DFT results

crystal & symmetry & system & functional & remark & result & experiment \\
\hline
HgCN2 & R-3m & - & DFT (r2SCAN) & doubtful & hole effective mass (harmonic mean over directions) 0.693 m_e & - \\
I4 In3 K1 & Cmmm & - & r2SCAN-L & - & atomic volume 43 Å^3/atom & - \\
SnS2 & Fd-3m & at 1 GPa & DFT-LDA & - & hole effective mass (harmonic mean over directions) 0.821 m_e & - \\
O6 Sr2 V1 Y1 & P21/c & external pressure of 8 GPa & CHGNet 0.3.0 (machine-learned potential) & - & atomic volume 13 Å^3/atom & - \\
ZrTaSe4 & P-3m1 & - & DFT-LDA & - & electronic density of states near the Fermi level (within about 0.2 eV) 0.454 states/eV per atom & - \\
WTa5Ti2 & P-4m2 & - & DFT (r2SCAN) & - & calculated bandgap energy 0.0 eV & - \\
alpha-yttrium sulfofluoride & - & - & DFT-LDA & - & atomic volume 15 Å^3/atom & YSF (P63/mmc): volume = 19.75 Å³/atom (diffraction) \\
ordered Tl2S0.5Se0.5 & C2/m & -2.4% biaxial strain parallel to (010), zero out-of-plane strain & r2SCAN+rVV10 & - & calculated bandgap energy 0.0 eV & - \\